Computed values

Crystal; Space group; Method; Result; experimental value
tetragonal K₂MgCl₄; No. 139; the Bethe-Salpeter equation (on r²SCAN's bands); "binding energy of the lowest singlet exciton by the Bethe-Salpeter equation 1.119 eV; height of the first bright exciton above the lowest singlet 0.000 meV; total oscillator strength of the first bright exciton 5.81 per nm³; best-polarised oscillator strength of the first bright exciton 8.7 per nm³; height of the lowest singlet exciton above the lowest triplet 182.1 meV"; -
BPS4; I222; rev-vdW-DF2; volume 22 Å³ per atom; volume 22.15 Å³/atom (diffraction)